{"compound": "Al₂In₃N₅", "space_group": "Cm, #8", "method": "vdW-DF-C09", "calculated band-gap energy [eV]": 0.71, "observed": "Al0.40In0.60N (alloy, P63mc): optical gap = 2.3 eV (film, 298 K, apparent gap, high residual carrier concentration, optical transmittance)"}
{"compound": "GeBiSbTe₄", "system": "two-dimensional (2D) nanosheet", "method": "PBE", "remark": "doubtful", "electron affinity (EA) [eV]": 4.87}
{"compound": "SrHfSb2", "space_group": "R-3m", "system": "Si substituting for Sb, 1 in 14", "method": "r²SCAN", "electronic density of states near the Fermi level (within about 0.4 eV) [states/eV per atom]": 0.204}
{"compound": "GaIn₃S₆", "space_group": "R3, #146", "method": "PBE", "density [g/cm^3]": 4.615, "average nearest-neighbor distance [angstrom]": 2.526, "a-axis lattice constant [angstrom]": 6.553, "lattice constant c [angstrom]": 17.61, "average distance from In to its 6 nearest neighbors [angstrom]": 2.659, "average distance from Ga to its 6 nearest neighbors [angstrom]": 2.516}
{"compound": "WNbO4", "space_group": "Cmmm", "system": "(010) surface, 10.6 Å film", "method": "PBE", "electronic density of states near the Fermi level (within about 0.2 eV) [states/eV per atom]": 0.476}
{"compound": "TiZrSi₂", "space_group": "Pmc2₁, #26", "method": "LDA", "electronic density of states near the Fermi level (within about 0.4 eV) [states/eV per atom]": 0.375}
{"compound": "PdCo(100)", "space_group": "Pmmn, #59", "system": "7.9 Å film", "method": "PBEsol", "electronic density of states near the Fermi level (within about 0.2 eV) [states/eV per atom]": 1.097, "spin polarization P close to the Fermi level [%]": -73.99, "maximum atom-resolved spin moment [μB]": 2.046}
{"compound": "CdPbTe₂(101̄0)", "space_group": "R3̄m, #166", "system": "5.2 Å film", "method": "PBE", "electron affinity (EA) [eV]": 3.99}
{"compound": "InAl3Sb2As2", "space_group": "C2", "system": "S substituting for Sb, 1 in 8", "method": "HSE06+D4", "calculated widest DOS gap near the Fermi level EF [eV]": 1.099, "calculated energy gap between occupied and unoccupied states [eV]": 0.000}
{"compound": "hP12-tungsten diboride", "space_group": "P6₃/mmc, #194", "system": "Ta-on-W substitution, 25% Ta", "method": "RPBE", "electronic density of states near the Fermi level (within about 0.4 eV) [states/eV per atom]": 0.265}
{"compound": "Cu₂AgCo", "space_group": "P4/mmm, #123", "method": "EAM (force field)", "lowest zone-centre optic mode frequency (negative when imaginary) [cm-1]": 86.81}
{"compound": "ZrHfGeSiO₈", "space_group": "I4̄, #82", "method": "PBE", "hole eff. mass (directional harmonic avg.) [m_0]": 1.552, "enthalpy of mixing ΔH_mix from the I4̄ end members Zr₂GeSiO₈ and Hf₂GeSiO₈ [meV per atom]": -0.135}
{"compound": "YCBr", "system": "two-dimensional (2D) nanosheet", "method": "revPBE", "electronic density of states near the Fermi level (within about 0.4 eV) [states/eV per atom]": 0.232}
{"compound": "Ge₅Si₃", "space_group": "P3m1, #156", "system": "neutral vacant Ge site (site 1 of 5), 32-atom cell", "method": "r²SCAN", "calculated energy gap between occupied and unoccupied states [eV]": 0.000}
{"compound": "K4AgAuP2", "space_group": "C2/m", "method": "PBEsol", "effective mass of electrons [m_0]": 0.29}
{"compound": "fcc thorium", "method": "r2SCAN+SOC", "electronic density of states near the Fermi level (within about 0.2 eV) [states/eV per atom]": 1.145, "avg. Fermi velocity vF [10⁵ m/s]": 6.418}
{"compound": "C49 titanium disilicide(001)", "system": "3.6 Å film", "method": "PBE", "average nearest-neighbor distance [angstrom]": 2.457, "separation of the film's two opposite outermost atomic planes [angstrom]": 2.027, "shortest nearest-neighbor distance [angstrom]": 2.370}
{"compound": "M'-yttrium tantalate(010)", "space_group": "P2/c, #13", "system": "16.3 Å film", "method": "PBEsol", "ionization potential [eV]": 7.63}
{"compound": "PbSi₃C₂Ge₂", "space_group": "Cmm2, #35", "method": "PET-MAD-S 1.6 (machine-learned potential)", "E_f [eV per atom]": 0.46}
{"compound": "ZrTi2N3", "space_group": "C2/c", "method": "MACE-MPA-0 (machine-learned potential)", "polycrystalline shear modulus in the Voigt-Reuss-Hill approximation [GPa]": 125.1, "E_VRH [GPa]": 320.4, "maximum phonon frequency at Γ (simulation cell) [cm-1]": 597.2, "VRH Poisson's ratio": 0.281, "polycrystalline P-wave velocity [km s⁻¹]": 8.270, "S-wave velocity of the polycrystalline material [km s⁻¹]": 4.567}
{"compound": "CuAuNa₆O₄", "space_group": "Cmmm, #65", "system": "neutral vacant Na site (site 3 of 4), 48-atom cell", "method": "PBE", "net spin magnetic moment per cell [μB]": 1, "maximum atom-resolved spin moment [μB]": 0.128}
{"compound": "alpha-titanium", "space_group": "P6₃/mmc, #194", "method": "PET-OMat-S (machine-learned potential)", "volume [A^3/atom]": 17.3, "observed": "volume = 17.66 Å³/atom (diffraction)"}
{"compound": "GaAlIn₈As₁₀", "space_group": "Pm, #6", "method": "r2SCAN+rVV10", "remark": "doubtful: the gap is so narrow that the bands may be inverted", "effective mass of electrons [m_0]": 0.02}
{"compound": "AlPd₄RuI₂", "space_group": "I4/mmm, #139", "system": "two-dimensional (2D) nanosheet, 2 layers", "method": "PBE+D3(BJ)", "electronic density of states near the Fermi level (within about 0.2 eV) [states/eV per atom]": 0.857}